ZrPd2Cu (space group I4/mmm) by r2SCAN -> formation energy -0.62 eV/atom
Hf3ZrN3 (space group R3m) by r2SCAN -> formation energy -1.65 eV/atom
ScZn2Al (space group P4/mmm) by PBEsol -> formation energy -0.35 eV/atom
In2PdClBr3 (space group Amm2) by r2SCAN -> formation energy -0.75 eV/atom
Cd4HgSSe4 (space group R3m) by PBEsol -> formation energy -0.50 eV/atom
AgCuGa2Se4 (space group I-42m) by r2SCAN -> formation energy -0.53 eV/atom
Li3H3As2 (space group Pm) by PBEsol -> formation energy -0.27 eV/atom
HfSH2 (space group Pmn21) by AM05 (remark: doubtful: it includes the strain energy of another functional's geometry) -> formation energy -0.88 eV/atom
cubic GeTe (space group Fm-3m) by LDA -> formation energy -0.06 eV/atom; vs experiment: GeTe (R3m): formation enthalpy -49.6 kJ/mol (at 298 K)
LaGaSi (space group Pmmm) by rVV10 (remark: doubtful: it includes the strain energy of another functional's geometry) -> formation energy -0.64 eV/atom
Hf3Zn (space group Pm-3m) by LDA -> formation energy -0.12 eV/atom
In3GaTeSeS2 (space group Pm) by r2SCAN -> formation energy -0.58 eV/atom
Fe8SbAs2P (space group Imm2) by PBEsol -> formation energy -0.10 eV/atom
Ag2H6N2IBr (space group Pm) by PBEsol -> formation energy -0.42 eV/atom
Mg2AuCu3 (space group R-3m) by LDA -> formation energy -0.25 eV/atom
ZrTiSe3Te (space group P3m1) by r²SCAN+rVV10 -> formation energy -1.32 eV/atom
Pt2AgGa (space group P4/mmm) by LAK (remark: doubtful: it includes the strain energy of another functional's geometry) -> formation energy -0.42 eV/atom
Ni2Al2Ge (space group P-3m1) by RPA@PBEsol (remark: doubtful: it includes the strain energy of another functional's geometry) -> formation energy -0.44 eV/atom
PdAl4Si (space group P4/mmm) by PET-OMat-S (machine-learned potential) -> formation energy -0.32 eV/atom
V5Pt (space group Cmmm) by HSE06 -> formation energy -0.33 eV/atom
Sr2IrZn (space group Amm2) by vdW-DF2 -> formation energy -0.56 eV/atom
Li2AuInCl6 (space group R3) by PBEsol -> formation energy -1.20 eV/atom
SrRhO6I (space group P312) by r2SCAN -> formation energy -1.33 eV/atom
SrAl2Ga2S7 (space group P-1) by r2SCAN -> formation energy -1.31 eV/atom
BaAgCl6 (space group R-3m) by r2SCAN -> formation energy -1.21 eV/atom
BaCoIrO6 (space group P312) by LDA -> formation energy -1.68 eV/atom
Pt5Rh (space group P4/mmm) by PET-OMat-S (machine-learned potential) -> formation energy -0.01 eV/atom
FrScSe2 (space group R-3m) by MS0 -> formation energy -1.69 eV/atom
Nb2Ru (space group P-3m1) by RPA@r²SCAN -> formation energy -0.26 eV/atom
FeZn (space group Pm-3m) by PBEsol -> formation energy 0.12 eV/atom
NbRh2Zn (space group I4/mmm) by LDA (remark: doubtful: it includes the strain energy of another functional's geometry) -> formation energy -0.53 eV/atom
Y2Sc2InN5 (space group Immm) by PET-OMat-S (machine-learned potential) -> formation energy -1.40 eV/atom